{"formula": "ordered In0.5Ga0.5As", "sg": "P3m1, No. 156", "case": "(11-20) face, t_film = 10.3 Å", "xc": "HSE06", "calculated lowest direct bandgap [eV]": 1.646, "expt.": "bulk In0.5Ga0.5As (alloy, F-43m): band gap = 0.81 eV"}
{"formula": "KSbS2", "sg": "C2/c", "case": "neutral S-on-Sb antisite, 32-atom cell", "xc": "HSE06@PBE", "calculated maximum gap around the Fermi energy [eV]": 1.044, "calculated energy separation between the highest filled and lowest empty states [eV]": 0.922, "net spin magnetic moment per cell [μ_B]": 1, "largest local magnetic moment (spin contribution) [μ_B]": 0.236, "expt.": "undoped KSbS2 (C2/c): band gap = 1.67 eV (polycrystal, 300 K, database entry flagged as not calculated)"}
{"formula": "PdPt2Ni", "sg": "Pmmm, No. 47", "xc": "WC", "DOS within ~0.2 eV of EF [states/eV per atom]": 1.625, "mean Fermi speed [10⁵ m/s]": 2.672, "spin polarisation in the vicinity of the Fermi level [%]": -34.47, "largest local magnetic moment (spin contribution) [μ_B]": 0.809}
{"formula": "Li2VAlO4", "sg": "Pmmn", "xc": "PBE+U", "magnetic moment per atom [μB/atom]": 0.25}
{"formula": "stannite Cu2ZnSnS4", "case": "Bi-for-Sn substitution, 1 out of 4", "xc": "PET-OMat-S+D3(BJ) (machine-learned potential)", "ΔE_sub [eV]": 1.17}
{"formula": "ordered Sn0.2Si0.8C", "sg": "P3m1, No. 156", "case": "Bi-for-Sn substitution, 1 out of 4", "xc": "LDA", "remark": "doubtful: it includes the strain energy of another functional's geometry", "ΔE_sub [eV]": 3.46}
{"formula": "GaAlNP", "sg": "P3m1, No. 156", "case": "(11-20) face, t_film = 3.5 Å", "xc": "PBEsol+D3", "electron affinity χ [eV]": 3.17}
{"formula": "InBPAs", "sg": "P3m1", "case": "(11-20) surface, 5.6 Å film", "xc": "PBEsol", "work function Φ [eV]": 4.96}
{"formula": "ScGaIn2O6", "sg": "R3, No. 146", "xc": "LDA", "formation energy per atom [eV atom⁻¹]": -2.42}
{"formula": "InAs", "case": "(10-10)-oriented slab, approximately 8 Å thick, with P on the outermost As sites", "xc": "HSE06@PBE", "ionization energy [eV]": 5.64}
{"formula": "InBr", "sg": "Cmcm, No. 63", "case": "S-for-Br substitution, 1 out of 12", "xc": "LDA", "remark": "doubtful: it includes the strain energy of another functional's geometry", "ΔE_sub [eV]": 0.81}
{"formula": "ilmenite-type LiTaO3", "sg": "R-3", "case": "W substituting for Ta, 12.5% W", "xc": "HSE06@PBE", "calculated maximum gap around the Fermi energy [eV]": 4.029, "calculated energy separation between the highest filled and lowest empty states [eV]": 1.557, "net spin magnetic moment per cell [μ_B]": 1, "largest local magnetic moment (spin contribution) [μ_B]": 0.607, "expt.": "undoped LiTaO3 (R3c): band gap = 4.7 eV"}
{"formula": "Al2Se3", "sg": "Cc, No. 9", "xc": "r2SCAN", "atomic volume [A^3/atom]": 25.3, "expt.": "volume = 24.63 Å³/atom (diffraction)"}
{"formula": "ordered Cd0.25Mg0.75S0.5Se0.5", "sg": "Cmm2, No. 35", "xc": "PET-OMat-S (machine-learned potential)", "Hill-averaged shear modulus GH [GPa]": 16.90, "Young's modulus (Voigt–Reuss–Hill average) [GPa]": 45.45, "ω_max(Γ) of the simulation cell [cm-1]": 311.5, "ν_VRH": 0.345, "vL (polycrystal) [km s⁻¹]": 4.655, "speed of sound (shear waves, polycrystal) [km s⁻¹]": 2.265}
{"formula": "BiSbS3", "sg": "R3m, No. 160", "xc": "PBE+D3(BJ)", "length of lattice vector a [Å]": 3.949, "lattice parameter c [Å]": 27.30, "mass density [g/cm3]": 5.768, "mean NN distance [Å]": 2.737, "average distance d_avg from S to the 3 nearest atoms [Å]": 2.762}
{"formula": "Hf3CN2", "sg": "I4/mmm, No. 139", "case": "(110) face, t_film = 4.6 Å", "xc": "PBE", "mean NN distance [Å]": 2.214, "extent of the slab's atomic coordinates along the surface normal [Å]": 2.450, "shortest nearest-neighbor distance [Å]": 2.180}
{"formula": "calcite-type InBO3", "case": "neutral O vacancy defect, supercell size: 40 atoms, reference: pure elements", "xc": "PBE+D3", "remark": "doubtful: it includes the strain energy of another functional's geometry", "defect formation energy [eV]": 5.43}
{"formula": "TiN", "sg": "P63/mmc, No. 194", "case": "neutral C at an interstitial site, 36-atom supercell, N-rich conditions", "xc": "PET-OMat-S (machine-learned potential)", "defect formation energy [eV]": 5.04}
{"formula": "L12 TiPd3", "case": "(111) face, t_film = 6.7 Å", "xc": "PBE", "remark": "doubtful: it includes the strain energy of another functional's geometry", "E_surf [J m-2]": 1.68}
{"formula": "TiPtSi", "sg": "Pnma, No. 62", "case": "(001) face, t_film = 7.4 Å", "xc": "PET-OMat-S (machine-learned potential)", "E_surf [J m-2]": 2.08}
{"formula": "Cr2AsSb", "sg": "Pmn21", "xc": "PET-OMat-S (machine-learned potential)", "atomic volume [A^3/atom]": 18.4}
{"formula": "rocksalt BaSe", "case": "(001) face, t_film = 13.1 Å", "xc": "HSE06@PBE", "ionization energy [eV]": 4.83, "expt.": "BaSe (cubic, Fm-3m): ionisation energy = 4.7 eV (298 K, photoelectric threshold)"}
{"formula": "umangite (Cu3Se2)", "xc": "MACE-MPA-0 (machine-learned potential)", "atomic volume [A^3/atom]": 18.1, "expt.": "volume = 17.56 Å³/atom (diffraction)"}
{"formula": "YScInN3", "sg": "I4mm", "xc": "PBE", "Debye temperature ΘD from the average sound velocity [K]": 565.3}